We ran r²SCAN+rVV10+SOC on HfNF (R-3m) and found that its hole mass (harmonic mean over directions) is 1.371 m_e.

We ran DFT (LDA) on ZrRuIrSi₂ (I-4m2) and found that its volume is 15.0 Å³/atom.

When Sc₆TaSbO₂ (Fm-3m) (lattice fixed to that of Sc₆TaNbO₂) is calculated with HSE12s, the calculated band gap is 0.00 eV.

When Hf₃Si₂ (P4/mbm) (-0.5% (001) biaxial strain) is calculated with DFT-r2SCAN, the calculated band gap is 0.00 eV.

When Rb₂HgF₆ (Fm-3m) is calculated with PET-MAD-S 1.6 (machine-learned potential), the volume is 18.1 Å³/atom.

When BaIr (R-3m) is calculated with BEEF-vdW, the resistivity times mean free path, ρλ (along c) is 97.29 10⁻¹⁶ Ω m².

We ran DFT-r2SCAN on HfIrCoIn (Imm2) and found that its volume is 16.3 Å³/atom.

When CdSiP2 (I-42d) (+0.5% uniaxial strain along [100]) is calculated with DFT-HSE06 (remark: without LO-TO splitting), the highest zone-center phonon is 489 cm-1.

When ZrPd₆Sb (P4/mmm) is calculated with DFT-r2SCAN, the volume is 16.1 Å³/atom.

We ran vdW-DF3-opt1 on ZnIn₂Se₄ (P-42m) (+2% (001) biaxial strain) and found that its volume is 27.0 Å³/atom. In the lab, unstrained ZnIn2Se4 (I-4) shows a volume of 26.60 Å³/atom (diffraction).

When AlBP2 (Pmn21) (+0.8% uniaxial strain along [001]) is calculated with DFT (LDA), the calculated band gap is 0.39 eV.

We ran r²SCAN-L on delafossite CuInO₂ (R-3m) (under uniaxial strain of +1% in the [0001] direction) and found that its energy relative to the unstrained cell is 0.778 meV/atom and its uniaxial stress, positive in tension is 2.378 GPa.

When HfZrLi2 (P4mm) is calculated with MACE-MPA-0 (machine-learned potential), the lowest optical phonon at the zone centre (negative if imaginary) is 114.1 cm⁻¹.

We ran DFT-PBEsol on Rb₂PdH₆ (Fm-3m) (under uniaxial strain of -0.8% in the [110] direction) and found that its volume is 16.7 Å³/atom.

When RhSbS (P2₁3) is calculated with DFT (LDA), the calculated band gap is 0.90 eV.

We ran SevenNet-0 (machine-learned potential) on Rb₂SeO₂F₄ (I4/mmm) and found that its formation energy is -1.88 eV/atom.